Calculated properties

Crystal, Symmetry, Case, Functional, Remark, Result, experiment
Li7Mn4RhO12 (lithium manganese rhodium oxide), C2, -, rSCAN, doubtful: it includes the strain energy of another functional's geometry, ΔHf -2.13 eV/atom, -
YScN2, P-3m1, -, r²SCAN, without LO-TO splitting, highest optical phonon frequency at Γ 617 cm⁻¹, -
Mg4TiSnO8 (magnesium titanium tin oxide), F-43m, -, rigid-ion Morse (force field), -, volume per atom 11.2 Å³/atom, -
Cd3In2SiO8, Cm, "+2% biaxial strain in the (100) plane, other dimensions held", PBE, -, mean nearest-neighbour (NN) spacing 2.037 Å; shortest In nearest-neighbour distance 2.165 Å; longest In bond length in the first coordination shell 2.505 Å, -
trigonal Se, -, at 4.5 GPa, PBE+D3(BJ), doubtful: the gap is so narrow that the bands may be crossed or inverted, computed band gap 0.08 eV, Se (P3121) at ambient pressure: band gap = 1.8 eV (298 K)
BiTaF8 (bismuth tantalum fluoride), Cmmm, at 1.5 GPa, PBE0@PBE, -, computed direct band gap 5.741 eV, -
AgInCl4 (silver indium chloride), C2/m, -, PET-OMAD-S+D3(BJ) (machine-learned potential), -, bulk modulus 23 GPa, -
Zr3S2Se4, P-3m1, -, r2SCAN+D3(BJ), -, ΔHf -1.67 eV/atom, -
GeSiO4, Cmmm, -, PBEsol+U, -, volume per atom 8.8 Å³/atom, -
ordered Sn0.25Ge0.25Si0.5O2, C2, -1.2% biaxial strain in the (100) plane, PBE, doubtful, hole eff. mass (directional harmonic avg.) 3.402 mₑ, -
beta-Hg2MoO4, P21/c, +2.4% uniaxial strain along [001], rev-vdW-DF2, -, computed direct band gap 1.859 eV, -
Li2FeO2 (lithium iron oxide), P-3m1, -, revTPSS, -, DOS near EF (about ±0.2 eV) 0.286 states/eV per atom; DOS spin polarization near EF -100 %; maximum site-projected spin moment 3.550 Bohr magnetons, -
intermetallic Ru3CoAl6, P3m1, -0.5% uniaxial strain along [1-100], SevenNet-l3i5 (machine-learned potential), -, strain energy Es 0.127 meV per atom; uniaxial stress (tension positive) -0.546 GPa, -
Sr2ZrSnO6 (strontium zirconium tin oxide), I4/m, on the lattice of Ba2ZrSnO6, r²SCAN, -, computed direct band gap 4.305 eV, -
ordered Sc0.5In0.5N, R-3m, +4.5% uniaxial strain along [1-100], PBE, -, hole eff. mass (directional harmonic avg.) 0.424 mₑ; strain energy Es 20.07 meV per atom; uniaxial stress (tension positive) 11.19 GPa, -
AgCrO2 (silver chromium oxide), R-3m, on the lattice of NaCrO2, PBEsol, -, maximum site-projected spin moment 2.817 Bohr magnetons, -
HfSnGe2O8, Cmm2, -, SevenNet-l3i5 (machine-learned potential), -, frequency of the lowest Γ-point optical mode (negative values denote imaginary frequencies) 108.3 cm⁻¹, -
WSe2, -, "sheet, -1% biaxial strain in its plane", HSE06@PBE, -, conduction band minimum below the vacuum level 3.13 eV, -
B4P2AsSb, Pmm2, -, LDA, -, computed direct band gap 0.827 eV, -
Pr2Cr3Mn9P7, P-6, -, PBE, -, lattice constant a 9.509 Å; c 3.630 Å, -
Cu4SnAs10 (copper tin arsenide), R3m, -, MACE-MPA-0 (machine-learned potential), -, ΔHf 0.03 eV/atom, -
Li4CoF7 (lithium cobalt fluoride), F-43m, +0.75% biaxial strain in the (001) plane, PBE, -, volumetric mass density 2.482 g/cm³, -
NiO (nickel oxide), R-3m, -, rigid-ion Morse (force field), -, volume per atom 9.2 Å³/atom, NiO (Fm-3m): volume = 9.08 Å³/atom (diffraction)
Ti3Si3N8, R-3m, -, PET-OMat-S+D3(BJ) (machine-learned potential), -, VRH shear modulus G 99.09 GPa; Young's modulus (Voigt–Reuss–Hill average) 262.4 GPa; elastic stiffness coefficient c11 409.6 GPa; elastic stiffness coefficient c12 156.7 GPa; elastic stiffness coefficient c13 160.6 GPa; elastic stiffness coefficient c33 467.5 GPa, -